Simulation summary

According to RPBE, Mg₄STe₃ in P4̄m2, No. 115 has an electron effective mass of 0.24 m_e.

According to r²SCAN+rVV10, MnFePd3Ni3 in Pmmm (+2.4% uniaxial strain along [010]) has a net magnetization of 1.30 μB per atom.

According to PBEsol, a sheet of SSb₄Se₅ (+1.6% uniaxial strain in its plane, at right angles to a shortest lattice vector) has an electron effective mass of 0.25 m_e.

According to PBEsol, GaInSb₂ in C222, No. 21 (+4.5% shear strain between [010] and [100]) has an average nearest-neighbor distance of 2.873 angstrom, a min. Ga–1NN distance of 2.835 angstrom and a first-shell Ga bond distance (max.) of 3.168 angstrom.

At the LDA level, AgLiMg₂ in Fm3̄m, No. 225 (at 8 GPa) shows a calculated energy band gap of 0.00 eV.

At the PET-OMat-S+D3(BJ) (machine-learned potential) level, CuGa5S8 in P-42m shows a mean atomic volume of 20.2 Å^3/atom.

At the LDA level, FeMn₂Pd₉ in P4/mmm, No. 123 (remark: doubtful) shows a N(E) within ~0.4 eV of EF of 0.918 states/eV per atom and a spin polarization near EF of -4.08 %.

According to rigid-ion Morse (force field), clinoenstatite-type GeMgO₃ has a mean atomic volume of 11.6 Å^3/atom. Measurements on it find a volume of 10.88 Å³/atom (293 K, diffraction).